Computed values

When a 2D sheet of Sb4STe5 [C2/m] (1-layer) is calculated with PBEsol+D3(BJ), the calculated Eg (direct) is 0.823 eV.

When the (110) surface of KHgTlTe [F-43m] (11.3 Å slab) is calculated with LAK (remark: doubtful: the cells may differ in a second way, such as a distortion that only some of them made, so their differences needn't come from the stated change), the calculated Eg (direct) is 1.633 eV.

When the (110) surface of SrAuBi [F-43m] (5.0 Å slab) is calculated with DFT-r2SCAN, the calculated Eg (direct) is 0.317 eV.

Measurements on CsSnCl3 (P21/c) find an optical gap of 3.33 eV (at room temperature, by UV-visible absorption spectroscopy, on a powder). When monoclinic cesium tin chloride [P21/c] is calculated with DFT-HSE06, the calculated Eg (direct) is 3.276 eV.

When the (11-20) surface of InAl3N4 [R3m] (4.8 Å slab) is calculated with DFT-HSE06, the calculated Eg (direct) is 2.043 eV.

When the (110) surface of SnSiGe2 [Imm2] (11.8-Å-thick slab passivated with hydrogen) is calculated with DFT-PBEsol, the calculated Eg (direct) is 1.073 eV.

When the (100) surface of KCO2H [Cmcm] (11.7 Å film) is calculated with HISS, the calculated Eg (direct) is 7.026 eV.

We ran DFT-HSE06 on the (10-11) surface of SrMg2F6 [P-31m] (13.6 Å slab) and found that its calculated Eg (direct) is 8.341 eV.

When the (11-20) surface of CdInSbSe [R3m] (11.2 Å slab) is calculated with DFT-HSE06, the calculated Eg (direct) is 1.465 eV.

We ran DFT-PBEsol on the (110) surface of Cd2SPo [I-42d] (8.9 Å slab) and found that its calculated Eg (direct) is 1.141 eV.

When the (001) surface of Sc2InN3 [P4/nmm] (13.6 Å slab) is calculated with GW (G₀W₀@r2SCAN), the calculated Eg (direct) is 1.579 eV.

We ran DFT-HSE06 on LaLu2AlO6 [Pmn21] and found that its calculated Eg (direct) is 5.216 eV.

When gallium tantalate (GaTaO4) [C2/m] is calculated with HSE03, the calculated Eg (direct) is 5.278 eV.

When the (001) surface of SrHN [Cmcm] (8.1 Å slab) is calculated with DFT (LDA), the calculated Eg (direct) is 1.395 eV.

We ran DFT-PBEsol on the (11-20) surface of CsBrF6 [R-3m] (8.6 Å film) and found that its calculated Eg (direct) is 3.359 eV.

We ran DFT-HSE06 on the (100) surface of K2HOCl [P21/m] (12.1 Å slab) and found that its calculated Eg (direct) is 4.877 eV.

When KLiZnTe2 [C2/m] is calculated with N12-SX, the calculated Eg (direct) is 2.381 eV.

When a 2D sheet of BiSb3S3Te3 [Pm] (1-layer) is calculated with r2SCAN+D3(BJ), the calculated Eg (direct) is 1.184 eV.

When the (100) surface of AgCd2AlS4 [I-42m] (14.3 Å slab) is calculated with DFT (LDA), the calculated Eg (direct) is 1.102 eV.

We ran DFT-HSE06 on the (001) surface of RuNbO4 [P-421m] (11.5 Å slab) (remark: doubtful) and found that its calculated Eg (direct) is 0.695 eV.

We ran WC on the (010) surface of SrAu2SiSe4 [I222] (19.3 Å slab) and found that its calculated Eg (direct) is 1.353 eV.

We ran HSE06+D3 on a 2D sheet of yttrium iodide (YI3) [R-3] (2-layer-thick film) and found that its calculated Eg (direct) is 4.117 eV.

When the (10-11) surface of Ge5Si [P-62m] (8.8-Å-thick slab passivated with hydrogen) is calculated with DFT (LDA), the calculated Eg (direct) is 1.369 eV.

When the (010) surface of CuCdAlS3 [Cm] (5.7 Å film) is calculated with HISS, the calculated Eg (direct) is 2.838 eV.

When the (0001) surface of Cs2CeCl6 [P-3m1] (18.0 Å film) is calculated with DFT-HSE06, the calculated Eg (direct) is 3.393 eV.

Experimentally, Ga0.75Al0.25As (alloy, F-43m) has a band gap of 1.81 eV (film, 300 K, direct, reflectivity). We ran PBE0@PBE on the (11-20) surface of Ga3AlAs4 [P3m1] (4.0 Å film) and found that its calculated Eg (direct) is 3.286 eV.

We ran HSEsol on the (010) surface of Ti2Se3 [P21/m] (5.3 Å film) and found that its calculated Eg (direct) is 0.867 eV.

When a 2D sheet of CaS2C2O6F6 [R-3] (1-layer) is calculated with rVV10 (remark: doubtful: two programs disagree under rVV10), the calculated Eg (direct) is 6.468 eV.

We ran DFT-HSE06 on the (11-20) surface of Na6AsBi [P-6m2] (7.9 Å slab) and found that its calculated Eg (direct) is 0.245 eV.

When a 2D sheet of SbSeCl [P3m1] (2-layer-thick film) is calculated with HSE06+D3(BJ), the calculated Eg (direct) is 1.361 eV.

We ran HSE06+D3 on a sheet of Te2As2S [R-3m] (2 layers) and found that its calculated Eg (direct) is 1.315 eV and its hole conductivity effective mass (directional harmonic mean) is 0.267 m₀.

We ran DFT-HSE06 on the (100) surface of FrLiHgSe2 [I-4m2] (6.6 Å slab) and found that its calculated Eg (direct) is 1.782 eV.